{"compound": "PbSiGe₂", "space_group": "P4̄m2, no. 115", "system": "+1% biaxial strain parallel to (001)", "method": "rev-vdW-DF2", "density of states within about 0.2 eV of the Fermi energy [states/eV per atom]": 0.115, "total energy per atom referenced to zero strain [meV per atom]": 1.336, "average in-plane stress (tensile positive) [GPa]": 0.778}
{"compound": "Al₄N₃As", "space_group": "P3m1, no. 156", "system": "at the lattice parameters of Al₄N₃P", "method": "r2SCAN+D3(BJ)", "remark": "doubtful: a control may not isolate what it is meant to, or may not be quite as described", "density of states within about 0.4 eV of the Fermi energy [states/eV per atom]": 0.148}
{"compound": "Cu₂InScO₄", "space_group": "P3̄m1, no. 164", "method": "PBE", "remark": "doubtful", "⟨ε_∞⟩": 5.656, "polarization-averaged long-wavelength refractive index": 2.378}
{"compound": "GaAlN₂", "space_group": "Pmn2₁, no. 31", "system": "pressure: 4 GPa", "method": "PBE", "computed band gap [eV]": 2.79}
{"compound": "TlGaBi₂", "space_group": "P4/mmm, no. 123", "system": "pressure: 3 GPa", "method": "PET-MAD-S 1.6 (machine-learned potential)", "V/N [Å^3/atom]": 27.3}
{"compound": "BaSrZrTiO₆", "space_group": "Pmm2, no. 25", "system": "-0.75% [001] uniaxial strain", "method": "rigid-ion Morse (force field)", "remark": "doubtful", "total energy per atom referenced to zero strain [meV per atom]": 0.654, "σ (uniaxial, tension positive) [GPa]": -2.109}
{"compound": "MgPdF₄", "space_group": "Cmmm, no. 65", "system": "+2% biaxial strain parallel to (010)", "method": "PBE", "lattice parameter a [Å]": 6.878, "b [Å]": 6.662, "cell parameter along the c axis [Å]": 3.450, "calculated density [g/cm3]": 4.343, "nearest-neighbor distance averaged over all atoms [Å]": 2.060, "minimum distance from F to its nearest neighbors [Å]": 2.009}
{"compound": "CdZnS₂", "space_group": "P3m1, no. 156", "method": "PBE", "remark": "without LO-TO splitting", "highest optical phonon frequency at Γ [cm⁻¹]": 321}
{"compound": "PtAgCuAl", "space_group": "Pmmm", "system": "+1% uniaxial strain along [010], other dimensions held", "method": "LDA", "density of states within about 0.2 eV of the Fermi energy [states/eV per atom]": 0.370, "mean Fermi velocity ⟨v_F⟩ [10⁵ m/s]": 7.190}
{"compound": "In₂NSb", "space_group": "R3m, no. 160", "system": "-0.75% [112̄0] uniaxial strain", "method": "PET-OMat-S (machine-learned potential)", "V/N [Å^3/atom]": 24.6}
{"compound": "Sr₂FeO₂I₂", "system": "atomically thin sheet", "method": "PBE", "WF [eV]": 3.77}
{"compound": "SiIn", "space_group": "Fm3̄m, no. 225", "method": "r2SCAN+D3(BJ)", "remark": "doubtful: it includes the strain energy of another functional's geometry", "E_form [eV atom⁻¹]": 0.43}
{"compound": "CuIn₂GeO₆", "space_group": "P6̄m2, no. 187", "system": "(0001) in-plane biaxial strain of +2.4%, no out-of-plane cell relaxation", "method": "PBEsol", "density of states within about 0.2 eV of the Fermi energy [states/eV per atom]": 0.127, "spin polarization P close to the Fermi level [%]": 7.09, "largest on-site spin moment [Bohr magnetons]": 0.626, "total energy per atom referenced to zero strain [meV per atom]": 13.75, "average in-plane stress (tensile positive) [GPa]": 7.845}
{"compound": "GeS₂O₆", "space_group": "P2₁/c, no. 14", "method": "MACE-MPA-0 (machine-learned potential)", "V/N [Å^3/atom]": 14.1}
{"compound": "MgCdSn₂O₆", "space_group": "R3, no. 146", "method": "SevenNet-l3i5 (machine-learned potential)", "remark": "without LO-TO splitting", "highest optical phonon frequency at Γ [cm⁻¹]": 596}
{"compound": "α-LiH₂N", "method": "MACE-MPA-0 (machine-learned potential)", "V/N [Å^3/atom]": 8.4, "experiment": "volume 8.13 Å³/atom (diffraction)"}
{"compound": "Pt₇Si₄", "space_group": "Imm2, no. 44", "system": "-0.5% biaxial strain parallel to (100)", "method": "PBEsol", "density of states within about 0.4 eV of the Fermi energy [states/eV per atom]": 0.321, "total energy per atom referenced to zero strain [meV per atom]": 0.453, "average in-plane stress (tensile positive) [GPa]": -0.663}
{"compound": "LiFeAs₂O₇", "space_group": "C2, no. 5", "method": "PBE", "largest on-site spin moment [Bohr magnetons]": 4.014, "experiment": "ordered moment 4.28 μB (for Fe, incommensurate spiral structure, neutron powder diffraction)"}
{"compound": "Hg₃As₂", "space_group": "Pn3̄m, no. 224", "method": "LAK", "density of states within about 0.2 eV of the Fermi energy [states/eV per atom]": 0.347}
{"compound": "Y₄HfZrO₁₀", "space_group": "Amm2, no. 38", "system": "+1.5% biaxial strain parallel to (100)", "method": "PBE", "V/N [Å^3/atom]": 16.1}
{"compound": "Cd₄S₃Te", "space_group": "Amm2, no. 38", "system": "+1% biaxial strain parallel to (010)", "method": "PET-OMat-S (machine-learned potential)", "total energy per atom referenced to zero strain [meV per atom]": 1.224, "average in-plane stress (tensile positive) [GPa]": 0.709}
{"compound": "InGaAlAs3", "space_group": "P3m1", "method": "PBE", "remark": "doubtful", "isotropic shear modulus μ (Hill approximation) [GPa]": 31.94, "polycrystalline Young's modulus (Hill) [GPa]": 80.27, "C11 [GPa]": 100.4, "C12 [GPa]": 36.30, "C13 [GPa]": 26.64, "C33 [GPa]": 114.9}
{"compound": "SnGeO₄", "space_group": "Pmn2₁, no. 31", "method": "RPBE", "electron band mass [m₀]": 0.18}
{"compound": "W2S3Se", "space_group": "P3m1", "method": "HSE06@PBE", "computed minimum direct band gap [eV]": 2.004}